Simulation summary

FeTaO4 (space group I-4m2), -3.6% biaxial strain in the (001) plane | PBEsol+SOC | magnetization M: 0.00 μ_B/atom
CuIn2AsTe2 (space group I-4m2) | DFT-PBEsol | bulk modulus B: 52 GPa
Ca2PtRh3 (space group R-3m) | DFT-r2SCAN | resistivity ρ at 300 K: 23.4 μΩ·cm
Cs₂SeF₂Cl₄ (space group I4/mmm), +2.25% uniaxial strain parallel to [110] | WC | energy relative to the unstrained structure: 0.171 meV atom⁻¹ | uniaxial stress (tension positive): 0.275 GPa
ZrTa₂Al₄ intermetallic (space group I4/mmm) | AM05 | formation energy from the elements: -0.36 eV per atom
MgYAgAu intermetallic (space group I4/mmm) | OFR2 | volume: 20.1 Å³/atom
hcp Fe (space group P6₃/mmc) | DFT-HSE06 | volume: 9.6 Å³/atom [lab value: Fe (Im-3m): volume 11.84 Å³/atom (diffraction)]
La₄Ti₄SiGeO₁₈ (space group Cm) | DFT-HSE06 (remark: doubtful: the cell and its end members may not have kept one structure) | excess enthalpy over a mechanical mixture of C2/m La₂Ti₂SiO₉ and C2/m La₂Ti₂GeO₉: -0.537 meV atom⁻¹
CaCdAsH (space group P63mc), +1.5% uniaxial strain along [11-20], other dimensions held | MACE-MPA-0 (machine-learned potential) | energy relative to the unstrained structure: 1.221 meV atom⁻¹ | uniaxial stress (tension positive): 1.250 GPa
L12 Ni₃Sn | DFT-PBEsol (remark: doubtful) | resistivity ρ at 300 K: 33.1 μΩ·cm [lab value: Ni3Sn (P63/mmc): resistivity 6.5 μΩ cm (single crystal, 300 K, resistivity with current along c)]
CaAu₂GeS₄ (space group I222), in the CaAg₂GeS₄ lattice | DFT-r2SCAN (remark: without LO-TO splitting) | maximum zone-center phonon frequency (no LO-TO splitting): 377 cm^-1
Hf₂CB (space group P4/nmm) | DFT-r2SCAN | e-ph resistivity at room temperature (I ∥ ab): 9.332 μΩ·cm | 300 K lattice-scattering resistivity along c: 16.45 μΩ·cm | λep: 0.322 | electron mean free path at room temperature: 11.46 nm
magnesium cadmium zinc selenide (MgCd₂Zn₃Se₆) (space group Pmm2) | DFT-r2SCAN (remark: without LO-TO splitting) | maximum zone-center phonon frequency (no LO-TO splitting): 328 cm^-1
Ni₈Ga intermetallic (space group I4/mmm) | DFT-r2SCAN (remark: without LO-TO splitting) | maximum zone-center phonon frequency (no LO-TO splitting): 273 cm^-1
Cd2ZnSeTe2 (space group Cm) | DFT-r2SCAN | volume: 30.7 Å³/atom
TaRuCo intermetallic (space group P6₃/mmc) | DFT-HSE06 | elastic modulus C33: 501.4 GPa | elastic modulus C44: 96.55 GPa | polycrystalline Poisson's ratio ν (Hill average): 0.303 | speed of sound (longitudinal, polycrystalline): 5.771 km/s | transverse sound velocity vt of the polycrystalline aggregate: 3.066 km/s | elastic Debye temperature θD: 429.0 K
La₂Al₂Se₃S (space group Pm) | HISS (remark: doubtful: the cell and its end members may not have kept one structure) | excess enthalpy over a mechanical mixture of Pmn21 LaAlSe₂ and Pmn21 LaAlS₂: 10.68 meV atom⁻¹
lanthanum palladium silicide (LaPdSi) (space group I4₁md), +1.5% uniaxial strain parallel to [110] | DFT-r2SCAN | DOS near EF (about ±0.2 eV): 0.581 states/eV per atom | energy relative to the unstrained structure: 1.293 meV atom⁻¹ | uniaxial stress (tension positive): 1.267 GPa
MoZn2Al (space group P4/mmm), +3% shear strain between [100] and [001] | PET-OMAD-S (machine-learned potential) | energy relative to the unstrained structure: 4.131 meV atom⁻¹ | shear stress τ: 3.118 GPa
CrB-type CaSi (space group Cmcm), -2% uniaxial strain parallel to [100] | DFT-PBEsol | lowest ω_opt(Γ) (< 0 if imaginary): 157.3 cm^-1 | λep: 0.257 | electron mean free path at room temperature: 9.125 nm
gallium gold oxide (GaAuO₃) (space group Cmmm) | DFT-PBEsol (remark: doubtful) | mean electronic dielectric constant ε∞: 6.939 | polarization-averaged long-wavelength refractive index: 2.634
MgAu₂ZnGa intermetallic (space group P3m1) | PET-MAD-S 1.6 (machine-learned potential) | VRH shear modulus G: 20.26 GPa | modulus of elasticity (Hill average): 56.24 GPa | elastic modulus C11: 119.1 GPa | elastic modulus C12: 54.52 GPa | elastic modulus C13: 59.39 GPa | elastic modulus C33: 183.3 GPa
Sb₂O₂Se (space group I4/mmm) | DFT (LDA) | formation energy from the elements: -1.09 eV per atom
Y₂Fe₂CSi₂ (space group C2/m), under an applied pressure of 3 GPa | DFT (LDA) | computed Eg: 0.00 eV [lab value: Y2Fe2CSi2 (C2/m) at ambient pressure: band gap 0 eV (a metal, no gap)]